crystal	symmetry	system	theory	remark	result	measured
trigonal GaSc2N3	No. 164	+1% (0001) biaxial strain, out-of-plane dimension fixed	DFT (PBEsol)	without LO-TO splitting	highest optical phonon frequency at Γ 633 cm^-1	-
HfVN2	P-6m2	on the lattice of HfNbN2	DFT (PBE)	-	electronic density of states near the Fermi level (within about 0.2 eV) 0.491 states/eV per atom; ⟨v_F⟩ 2.886 10⁵ m/s	-
tetragonal V2BaNaO6	No. 123	-	DFT (r2SCAN)	-	largest atomic spin magnetic moment 0.630 μB	-
hexagonal Ni2OS	No. 187	under an applied pressure of 10 GPa	DFT (PBEsol)	-	volume 10.1 Å³ per atom	-
trigonal SnSi3C4	No. 156	biaxially strained by +2.25% in the (0001) plane	DFT (PBE)	-	lowest zone-centre optic mode frequency (negative when imaginary) 115.3 cm^-1; relative permittivity ε_r (electronic contribution, averaged over directions) 7.932	-
Mo6PtAl	Pm-3	-	DFT (r2SCAN)	doubtful	electronic density of states near the Fermi level (within about 0.2 eV) 0.561 states/eV per atom	-
SrSnS3	R3m	-	DFT (PBE)	doubtful: it includes the strain energy of another functional's geometry	E_f -0.75 eV atom⁻¹	-
monoclinic NiPt2IrSi4	No. 6	-	SevenNet-0 (machine-learned potential)	-	VRH shear modulus G 35.58 GPa; E_Hill 99.13 GPa	-
Ag3SBr	Fmm2	-	DFT-LDA	-	E_f -0.22 eV atom⁻¹	-
trigonal AlGa2N3	No. 156	+1.5% uniaxial deformation along [11-20]	PW91	-	hole effective mass (harmonic mean over directions) 0.467 m_0; E(ε) − E(0) 2.176 meV atom⁻¹; uniaxial stress (+ tensile, − compressive) 3.936 GPa	-
2H-ScCuO2	P63/mmc	-1.6% biaxial strain in the (0001) plane	DFT (PBE)	-	unit-cell edge length a 3.197 Å; c-axis lattice parameter 11.56 Å; density 4.559 g/cc; avg. NN distance r_NN 1.915 Å; shortest center-to-vertex distance in the Sc coordination polyhedron 2.120 Å; distance from scandium to the furthest atom in its first coordination sphere 2.120 Å	unstrained ScCuO2 (P63/mmc): a = 3.216, c = 11.408 Å (50 K, diffraction)
rhombohedral Nb3Ti2N5	No. 166	biaxially strained by -1% in the (11-20) plane	DFT (PBE)	-	volume 10.2 Å³ per atom	-
orthorhombic TiZrO4	No. 65	biaxially strained by +2% in the (001) plane	hybrid DFT (HSE06)	-	computed bandgap energy 3.54 eV	unstrained TiZrO4 (alloy, Pbcn): band gap 3.65 eV (diffuse reflectance at room temperature)
orthorhombic MoW2NbSe8	No. 25	-	GFN1-xTB (tight binding)	-	electronic density of states near the Fermi level (within about 0.4 eV) 0.363 states/eV per atom; VRH shear modulus G 28.70 GPa; E_Hill 72.42 GPa; ν (Hill average) 0.262	-
triclinic ZrHfS4	No. 2	C2/m site ordering, fraction of unlike pairs = 33%	hybrid DFT (HSE06)	-	computed bandgap energy 1.58 eV	-
trigonal K2GeF6	-	-1% uniaxial deformation along [0001]	DFT (PBEsol)	-	low-frequency dielectric constant 7.3	-
hexagonal HfSe2	No. 194	-	optB88-vdW	-	bulk elastic modulus 37 GPa	-
monoclinic Al4S3Se3	No. 10	-	vdW-DF	doubtful	hole effective mass (harmonic mean over directions) 0.652 m_0	-
orthorhombic Ga4Ag	No. 68	-	PET-OMat-S (machine-learned potential)	-	volume 19.4 Å³ per atom	-
hexagonal Al5C3N	No. 194	+2% uniaxial deformation along [0001]	PBE0@PBE	-	computed E_g (direct) 3.827 eV	-
rhombohedral Cr4Bi3YO14	No. 166	-	PBE+U	-	volume 12.1 Å³ per atom	-
wurtzite AlN	P63mc	at 3 GPa	MEAM (force field)	-	volume 10.3 Å³ per atom	AlN (P63mc) at ambient pressure: volume 10.43 Å³/atom (diffraction)
monoclinic Al2GaIn3N6	No. 8	biaxially strained by -1.2% in the (001) plane	MACE-MPA-0 (machine-learned potential)	-	volume 13.1 Å³ per atom	-
hexagonal Na6SbBi	No. 187	+2% uniaxial deformation along [0001]	PET-MAD-S 1.6 (machine-learned potential)	-	volume 30.3 Å³ per atom	-
monoclinic Al2PAs	No. 8	-	DFT (PBEsol)	-	hole effective mass (harmonic mean over directions) 0.291 m_0	-
In4GeO8	C2/m	-	revPBE+D3	-	average electron effective mass 0.20 m_0	-
rhombohedral HfNbCN	No. 160	keeping the VHfCN lattice	DFT-LDA	-	electronic density of states near the Fermi level (within about 0.2 eV) 0.289 states/eV per atom; ⟨v_F⟩ 7.554 10⁵ m/s	-
glaserite-type Cr2NaK3O8	-	-	DFT-LDA	-	volume 14.5 Å³ per atom	volume 15.97 Å³/atom (diffraction)
MoSTe	R3m	-2.4% biaxial strain in the (0001) plane	PET-MAD-S 1.6+D3(BJ) (machine-learned potential)	without LO-TO splitting	highest optical phonon frequency at Γ 402 cm^-1	-
monoclinic GeSiN2O	No. 8	biaxially strained by -1.6% in the (100) plane	PET-MAD-S 1.6+D3(BJ) (machine-learned potential)	-	volume 12.3 Å³ per atom	-
Nowotny–Juza ZnLiP	-	biaxially strained by -2% in the (001) plane	mBJ	-	average electron effective mass 0.34 m_0	-
Ga2Al2SbAs3	Amm2	-0.75% uniaxial strain along [010]	hybrid DFT (HSE06)	-	computed bandgap energy 1.15 eV	-